{"compound": "alpha2-Ti3Ga", "system": "-0.75% uniaxial strain parallel to [11-20]", "experiment": "unstrained Ti3Ga (P63/mmc): volume = 16.54 Å³/atom (diffraction)", "method": "PBEsol", "volume [Å³ per atom]": 16}
{"compound": "MoWO6", "space_group": "P4mm", "system": "+2.25% biaxial strain in the (001) plane", "method": "PBEsol", "volume [Å³ per atom]": 14}
{"compound": "Ge2NbAsTe5", "space_group": "P3m1, No. 156", "method": "r2SCAN+rVV10", "remark": "doubtful: it includes the strain energy of another functional's geometry", "formation energy per atom [eV/atom]": -0.1}
{"compound": "cadmium(II) selenide", "space_group": "F-43m, No. 216", "system": "keeping the CdS lattice", "method": "PBEsol", "average nearest-neighbor distance ⟨dNN⟩ [angstrom]": 2.523, "average nearest-neighbor distance at the 4-coordinate Se site [angstrom]": 2.523}
{"compound": "gallium orthotantalate", "space_group": "Cmc21, No. 36", "system": "(010) in-plane biaxial strain of -2%", "method": "PBE", "CBM effective mass [mₑ]": 0.69}
{"compound": "Cu4InGe", "space_group": "P-6m2, No. 187", "method": "r2SCAN", "remark": "doubtful: it includes the strain energy of another functional's geometry", "formation energy per atom [eV/atom]": 0.2}
{"compound": "SrCu2O3", "space_group": "Cmmm, No. 65", "system": "3 GPa", "method": "PBEsol", "volume [Å³ per atom]": 13}
{"compound": "Sr2TiSnO6", "space_group": "Fm-3m, No. 225", "system": "-2.4% uniaxial strain parallel to [110]", "method": "rigid-ion Morse (force field)", "volume [Å³ per atom]": 13}
{"compound": "Ba2FeNbO6", "space_group": "Amm2", "method": "PBE", "average DOS within approximately ±0.2 eV of the Fermi level [states/eV per atom]": 0.239, "spin polarization near the Fermi level [%]": -53.32, "largest local magnetic moment (spin contribution) [Bohr magnetons]": 3.552}
{"compound": "Mo4S2SeTe5", "space_group": "Pm, No. 6", "method": "LDA", "hole eff. mass (directional harmonic avg.) [mₑ]": 1.413}
{"compound": "Na6PBi", "space_group": "P-6m2, No. 187", "system": "(0001) in-plane biaxial strain of +1.5%", "method": "PBEsol", "strain energy per atom [meV atom⁻¹]": 1.593, "mean in-plane stress (negative in compression) [GPa]": 0.820}
{"compound": "Mg3Cu4O7", "space_group": "R3m, No. 160", "method": "PBE", "magnetization M [μB/atom]": 0.1}
{"compound": "CsRbSiBrI5", "space_group": "Imm2, No. 44", "system": "biaxially strained by +2.4% in the (001) plane, cell otherwise fixed", "method": "SevenNet-0 (machine-learned potential)", "strain energy per atom [meV atom⁻¹]": 2.562, "mean in-plane stress (negative in compression) [GPa]": 0.364}
{"compound": "TiMo2SnS8", "space_group": "C2/m, No. 12", "system": "(001) in-plane biaxial strain of +0.8%", "method": "BLYP", "average DOS within approximately ±0.4 eV of the Fermi level [states/eV per atom]": 0.520}
{"compound": "monoclinic tungsten diphosphide", "system": "+2.4% uniaxial strain parallel to [001]", "method": "PBE", "average DOS within approximately ±0.2 eV of the Fermi level [states/eV per atom]": 0.262, "strain energy per atom [meV atom⁻¹]": 7.572, "uniaxial stress (tension positive) [GPa]": 6.925}
{"compound": "Pd2Si", "space_group": "P-62m", "system": "-1% biaxial strain in the (0001) plane", "method": "LDA", "average DOS within approximately ±0.2 eV of the Fermi level [states/eV per atom]": 0.203, "strain energy per atom [meV atom⁻¹]": 1.198, "mean in-plane stress (negative in compression) [GPa]": -1.605}